First-principles data

When Mg4VO5 (I4/m) is calculated with r²SCAN+rVV10, the atomic volume is 9.4 Å3/atom.
We ran r²SCAN+rVV10 on chalcopyrite ZnGeAs2 (I-42d) and found that its atomic volume is 22.3 Å3/atom. In experiments on ZnGeAs2 (I-42d), the volume is 22.40 Å³/atom (diffraction).
We ran r²SCANh on Ba12Sr4Ti15SnO48 (R3m) and found that its atomic volume is 12.7 Å3/atom.
We ran r²SCAN on Pr2Ti3O8Br2 (Pbcn) and found that its atomic volume is 15.2 Å3/atom.
We ran r²SCAN on Ca4Ga3Ge (Pmm2) and found that its atomic volume is 25.9 Å3/atom.
We ran r²SCAN+rVV10 on Sr3CdIn6Sn4 (Immm) and found that its atomic volume is 28.5 Å3/atom.
When VNi (I41/amd) is calculated with r²SCAN, the atomic volume is 12.0 Å3/atom.
We ran HSE on LiTa3O8 (P21/c) and found that its atomic volume is 11.5 Å3/atom. As measured, LiTa3O8 (C2/c) has a volume of 11.41 Å³/atom (diffraction).
We ran HSE06+D3 on InSb3Se6 (P21/m) and found that its atomic volume is 26.3 Å3/atom.
We ran r²SCAN+U+rVV10 on Ni5(TeO3)4Br2 (C2/c) and found that its atomic volume is 15.2 Å3/atom. In the lab, it shows a volume of 15.45 Å³/atom (diffraction).
When Li4Ni3Sn(PO4)4 (Pm) is calculated with r²SCAN+U+rVV10, the atomic volume is 10.6 Å3/atom.
We ran r²SCAN+rVV10 on Ag2SiTeS2 (Imm2) and found that its atomic volume is 24.0 Å3/atom.
When Ce2Nd2O7 (Fd-3m) is calculated with r²SCAN+rVV10, the atomic volume is 15.3 Å3/atom.
When Rb2ZnGeTe4 (I-42m) is calculated with HSE06+D3, the atomic volume is 31.5 Å3/atom.
We ran r²SCAN+rVV10 on Ag2ZnSnTeS3 (Cm) and found that its atomic volume is 24.4 Å3/atom.
When Sc3Sb2Te (P-3m1) is calculated with r²SCAN, the atomic volume is 25.5 Å3/atom.
When CaCu2O3 (Pmmn) is calculated with r²SCAN, the atomic volume is 12.2 Å3/atom.
We ran r²SCAN on ordered AgIn0.5Ga0.5O2 (P2/m) and found that its atomic volume is 13.3 Å3/atom.
We ran r²SCAN on MoRh2 (Cmcm) and found that its atomic volume is 14.2 Å3/atom.
When MgRh2Sb (Fm-3m) (NM calculation) is calculated with r²SCAN+rVV10, the atomic volume is 15.5 Å3/atom.
We ran r²SCAN+rVV10 on Ag6CdCl8 (Fm-3m) and found that its atomic volume is 22.1 Å3/atom.
We ran r²SCAN on Bi15Sc16RuO48 (R3) and found that its atomic volume is 13.6 Å3/atom.
When AlTe (P63/mmc) is calculated with r²SCAN+rVV10, the atomic volume is 31.4 Å3/atom.
We ran HSE on Tl3AsO4 (thallous arsenate) (P63) and found that its atomic volume is 23.8 Å3/atom.
We ran HSEsol on cubic GeTe (Fm-3m) and found that its atomic volume is 25.6 Å3/atom. In experiments on it, the volume is 27.16 Å³/atom (diffraction).
We ran r²SCAN on wurtzite carborundum (NM calculation) and found that its atomic volume is 10.3 Å3/atom. In experiments on SiC (P63mc), the volume is 10.34 Å³/atom (diffraction).
We ran GGA-PBEsol on W2C (Pbcn) and found that its atomic volume is 12.3 Å3/atom.
When VWAsP (Pmn21) is calculated with r²SCAN+rVV10, the atomic volume is 14.8 Å3/atom.
When NaCHN4·H2O (Pmma) is calculated with r²SCAN+rVV10, the atomic volume is 10.0 Å3/atom. In the lab, it shows a volume of 10.64 Å³/atom (diffraction).
We ran r²SCAN on CuAlP2S6 (P21/c) and found that its atomic volume is 20.8 Å3/atom.
We ran HSE06+D3 on ordered Hg0.5Cd0.5Te0.5Se0.5 (R3m) and found that its atomic volume is 30.6 Å3/atom.
When Tb2Ni2Zn (Immm) is calculated with r²SCAN, the atomic volume is 18.2 Å3/atom.